Computed values

| Crystal | Space group | Case | Functional | Remark | Result | lab value |
|---|---|---|---|---|---|---|
| Ga3As2Sb | #44 | - | GGA-PBEsol | - | length of lattice vector a 4.113 Å; cell length b 12.33 Å; c-axis length 5.806 Å; calculated density 5.425 g/cc; average nearest-neighbor distance ⟨d_NN⟩ 2.480 Å; min. internuclear distance 2.455 Å | - |
| Sc5AlIn2N8 | P2 | - | GGA-PBEsol | - | calculated density 5.495 g/cc; average nearest-neighbor distance ⟨d_NN⟩ 2.177 Å; length of lattice vector a 5.491 Å; cell length b 6.305 Å; c-axis length 5.493 Å; angle β between the conventional lattice vectors a and c 109.4 deg | - |
| Ge2SeTe | P21/m | - | r2SCAN+rVV10 | - | computed bandgap 0.7 eV | - |
| Sc4AlN5 | #12 | - | PET-OMat-S (machine-learned potential) | - | volume 11 A^3/atom | - |
| GeSiN2O(010) | #8 | d_slab = 6.0 Å | HSE03 | - | IP 7.4 eV | - |
| 2H-copper indium oxide | - | neutral native In interstitial, 32-atom supercell | WC | - | computed electronic gap between occupied and empty levels 0.000 eV | - |
| Au4NI(100) | #119 | d_slab = 3.6 Å | r²SCAN | - | surface energy γ 0.5 J/m² | - |
| Sb2SeTe2 | R3m | sheet, 1 layer | HSE | - | computed bandgap 1.1 eV | bulk Sb2SeTe2 (R-3m): band gap 0.34 eV (296 K, optical transmission) |
| thortveitite (scandium disilicate) | - | - | GGA-PBE | doubtful: it includes the strain energy of another functional's geometry | E_form -3.1 eV atom⁻¹ | - |
| Ti2HfCN2(010) | #44 | d_slab = 8.7 Å | GGA-PBEsol | - | surface energy γ 1.6 J/m² | - |
| tetragonal potassium hydrogen difluoride | - | - | PET-MAD-S 1.6+D3(BJ) (machine-learned potential) | - | volume 13 A^3/atom | volume 13.68 Å³/atom (diffraction) |
| Sc3Al2N5(100) | #12 | d_slab = 17.7 Å | GGA-PBEsol | - | average nearest-neighbor distance ⟨d_NN⟩ 2.032 Å; height difference between the highest and lowest nuclei in the film 16.55 Å; min. internuclear distance 1.813 Å | - |
| ZrTiN2 | #123 | neutral Zr on the Ti site, 32-atom cell, chemical potentials of the pure elements | LDA | - | E_f -0.2 eV | - |
| NiSb2 | Pnnm | (010) surface, 12.7 Å film | LDA | - | workfunction 4.7 eV | - |
| Sn3PbGe4Si4 | #1 | - | PET-MAD-S 1.6 (machine-learned potential) | - | volume 26 A^3/atom | - |
| theta-aluminum oxide(100) | #12 | d_slab = 11.5 Å | GGA-PBEsol | - | average nearest-neighbor distance ⟨d_NN⟩ 1.792 Å; height difference between the highest and lowest nuclei in the film 9.628 Å; min. internuclear distance 1.756 Å | - |